Simulation summary

Calculations on CuGaSi2As4 [I-42m] with hybrid DFT (HSE06) yield a frequency of the highest optical mode at Γ calculated with the HSE06 hybrid functional, neglecting LO–TO splitting of 439 cm⁻¹, a HSE06 integrated intensity of the strongest infrared band of 588 km/mol per formula unit, a total IR intensity per unit volume (HSE06) of 7.44 km/mol per Å³, a HSE06-calculated ratio of the strongest infrared line's strength to the summed strength of all lines of 47 % and a wavenumber of the most intense infrared band calculated with HSE06 of 372 cm⁻¹.

Calculations on Cu₂FeSiSe₄ [No. 121] with hybrid DFT (HSE06) (remark: without scattering by spins) yield a κ_lat (a axis, 300 K, HSE06 BTE) of 5.24 W/(m·K), a lattice thermal conductivity along the b axis at room temperature from the Boltzmann transport equation with HSE06 of 5.24 W/(m·K), a κ_L,c (300 K, BTE, HSE06) of 4.53 W/(m·K), a κ_L,avg (300 K, isotopically pure, BTE, HSE06) of 5.06 W/(m·K) and a κ_ph at room temperature along the most thermally conductive direction, from the BTE at the HSE06 level of 5.24 W/(m·K).

Calculations on MgHf6N8 [Fm-3m] with DFT (r2SCAN) yield a photon-energy span of the optically clear window above the lowest-lying plasmon mode of 0.78 eV, an energy width of the hyperbolic regime of 0.00 eV, a CIELAB chroma C*_ab of 27, a lightness in CIE L*a*b* colour space of 36, a CIELAB a* of -3 and a CIE 1976 colour parameter b* of -27.

Calculations on Th₃PaC₄ [No. 42] with DFT (r2SCAN) yield a rigidity modulus of 69 GPa and a Young's modulus E of 178 GPa.

Calculations on Lu₂PdC₃ [No. 129] with DFT (r2SCAN) yield a total magnetic moment per atom of 0.00 μ_B/atom.

Calculations on BaCu₃Sn₄O₁₂ [No. 204] (temperature: 300) with hybrid DFT (HSE06) yield a proportion of heat-carrying phonon scattering due to 4-phonon interactions at room temperature (Peierls-Boltzmann equation, HSE06 hybrid functional) of 2.7 %.

Calculations on a (101̄2)-oriented BiAlTeO₆ surface [No. 163] with DFT (r2SCAN) yield a surface formation energy of 0.93 J m⁻².

Calculations on NbW₂GeSi₅ [No. 107] with DFT (r2SCAN) yield a volume per atom of 14.0 A^3/atom.

Calculations on BaCuPH [No. 129] with r2SCAN+rVV10 yield a volume per atom of 18.9 A^3/atom.

With r2SCAN+U, we obtain for LiPdCrO₄ [No. 10] a rigidity modulus of 50 GPa and a Young's modulus E of 128 GPa.

Calculations on Tb₅Fe₁₂Sb₇ [No. 123] with DFT (r2SCAN) yield a bulk modulus of 77 GPa.

Measurements on PtTe2 (P-3m1) find a volume of 24.43 Å³/atom (diffraction). Calculations on platinum ditelluride [No. 164] with rev-vdW-DF2 yield a volume per atom of 25.1 A^3/atom.

With DFT (r2SCAN), we obtain for Zn₂Ga₄O₇F [No. 160] a photon-energy span of the optically clear window above the lowest-lying plasmon mode of 4.07 eV, an energy width of the hyperbolic regime of 0.00 eV, a CIELAB chroma C*_ab of 34, a lightness in CIE L*a*b* colour space of 12, a CIELAB a* of 32 and a CIE 1976 colour parameter b* of -13.

With r2SCAN+U, with HSE06's ε∞, we obtain for BiFe2SbO6 [R3] a highest Γ-point phonon frequency including LO–TO splitting of 689 cm⁻¹.

Calculations on Cs6Cd6Te11 [Pbam] with r2SCAN+rVV10 yield a volume per atom of 40.8 A^3/atom.

Experiment gives PbF2 (Pnma) a bulk modulus of 66 GPa (PbCl2 type). Calculations on α-PbF2 [Pnma] with r2SCAN+rVV10 yield a bulk modulus of 60 GPa.

Calculations on Ag2RhIrO4 [P-31m] (temperature: 300, grain: 50) with Boltzmann equation in PET-MAD, on a structure that the potential relaxed and DFT didn't yield an average lattice thermal conductivity at room temperature from the Boltzmann transport equation with a machine-learned potential of 26.45 W/(m·K), a κ_ph at room temperature along the most thermally conductive direction, from the BTE using a machine learning potential (MLP) of 30.51 W/(m·K), a lowest directional lattice thermal conductivity at room temperature from the Boltzmann transport equation with a machine-learning interatomic potential of 18.34 W/(m·K), a MLIP-based Boltzmann-transport lattice thermal conductivity anisotropy (highest/lowest direction) at room temperature of 1.66, a Tr(κ_L)/3 of the isotope-pure crystal at room temperature from the phonon Boltzmann equation with an ML interatomic potential of 26.81 W/(m·K) and an average phonon linewidth as a percentage of frequency at room temperature from a BTE calculation with a machine learning potential (MLP) of 1.88 %.

With r2SCAN+rVV10, we obtain for the (010) surface of NbTe5 [Cmcm] a surface formation energy of 0.15 J m⁻².

Calculations on MgRh₂S₄ [No. 227] with DFT (r2SCAN) yield a bulk modulus of 107 GPa.

Calculations on Ga₂AlO₄ [No. 160] with DFT (r2SCAN) yield a volume per atom of 11.2 A^3/atom.

With hybrid DFT (HSE06), we obtain for ScAsTe₃ [No. 12] a calculated band-gap energy of 0.49 eV.

Calculations on Sc₂AlO₄ [No. 227] with DFT (r2SCAN) yield a bulk modulus of 192 GPa.

As measured, TaMn2 (P63/mmc) has a formation enthalpy of -0.1503 eV/atom (C14 Laves, MgZn2-type, high-temperature direct synthesis calorimetry). With r2SCAN+rVV10, we obtain for TaMn₂ [No. 194] an E_form of -0.12 eV atom⁻¹.

Calculations on yttrium tungstate [No. 15] with DD-r2SCANH with spin-orbit coupling yield a smallest vertical gap relative to the band gap E_g, both from DD-r2SCANH of 0.09 eV.